Q: What does HSE06@PBE give for orthorhombic ordered Mg$_{0.25}$Zn$_{0.75}$S (Pmn2$_1$, orthorhombic)?
A: The calculated band gap is 3.66 eV.
In the lab, Mg0.25Zn0.75S (alloy, P63mc) shows a band gap of 3.95 eV (film, 300 K, optical transmission).

Task: estimate the GGA-PBEsol result for orthorhombic Ir$_2$Pt$_3$PdSi$_3$ (Amm2, orthorhombic).
Answer: calculated band gap 0.00 eV